First-principles data

rhombohedral Be3ZnSe4 (space group R3m, No. 160) by PBEsol0 => calculated band gap Eg 3.7 eV
PbSi3C2Ge2 (space group Cmm2), -1% uniaxial strain along [001] by r²SCAN+rVV10 => calculated band gap Eg 0.0 eV
nitratine (NaNO3) (space group R-3c), -3% biaxial strain in the (0001) plane by GGA-PBE => calculated band gap Eg 2.9 eV
tetragonal TiWO5 (space group I4mm, No. 107), under 9 GPa pressure by HSE => calculated band gap Eg 2.2 eV
hexagonal GeTe (germanium monotelluride) (space group P63mc, No. 186) by rev-vdW-DF2 => calculated band gap Eg 0.5 eV [expt.: GeTe (distorted rock salt, R3m): band gap 0.6 eV]
rhombohedral SnTiC2 (space group R-3m, No. 166), at the lattice parameters of SnTiN2 by r²SCAN => calculated band gap Eg 0.0 eV
orthorhombic Ag5PS4Cl2 (space group Amm2, No. 38), (010) in-plane biaxial strain of -1.6% by HSE06@PBE => calculated band gap Eg 2.5 eV [expt.: unstrained Ag5PS4Cl2 (Amm2): optical gap 2.71 eV (at room temperature, by diffuse reflectance)]
trigonal ScIn2GaN4 (space group P3m1, No. 156) by HSE => calculated band gap Eg 1.8 eV
ScInN2 (space group P3m1) by GW (G0W0 from PBEsol) => calculated band gap Eg 2.2 eV
hexagonal Hf3Pt (space group P63/mmc, No. 194) by DFT-LDA => calculated band gap Eg 0.0 eV
Ga4TeSe3 (space group P-3m1), P-3m1 order with 17% unlike pairs by r²SCAN+D4 => calculated band gap Eg 0.9 eV
trigonal ordered Mg0.5Zn0.5Te (space group P3m1, No. 156), (0001) in-plane biaxial strain of +2% by HSE => calculated band gap Eg 1.9 eV
RbCdBr3 (space group Pm-3m) by GGA-PBEsol => calculated band gap Eg 0.7 eV
GeSb2Te4 (GST-124), two-dimensional crystal, uniaxial ε = +2% along the shortest lattice translation by HSE (remark: doubtful: the step to a band edge, which was taken from another method's bands, may not hold here) => calculated band gap Eg 0.4 eV
orthorhombic Ba2InSbTe5 (space group Cmc21, No. 36) by HSE06@PBE => calculated band gap Eg 1.1 eV
trigonal GaInBN3 (space group P3m1, No. 156) by RPBE => calculated band gap Eg 0.8 eV